DFT results

crystal & space group & case & functional & remark & result & measured \\
\hline
NiPtGe₂(010) surface & Pmc2₁ & 17.9-Å-thick slab & DFT-PBEsol & - & average nearest-neighbor distance 2.392 Å; slab thickness between the outermost nuclei 16.45 Å; minimum nearest-neighbour distance 2.362 Å & - \\
wurtzite InN & P63mc & (10-10) surface, 12.3 Å film & PBE+D3 & - & calculated E_g^dir 0.328 eV & bulk InN (P63mc): band gap 0.7 eV (approximate) \\
hexagonal lanthanum oxysulphide & P-3m1 & - & DFT (r2SCAN) & - & cell volume per atom 19.8 Å³ per atom & volume 19.70 Å³/atom (diffraction) \\
RhThSi₃ & I4mm & neutral point defect Thᵢ, 25-atom host supercell, chemical potentials taken from the elemental phases & r2SCAN+SOC & doubtful: it includes the strain energy of another functional's geometry & defect formation enthalpy ΔH_f 7.15 eV & - \\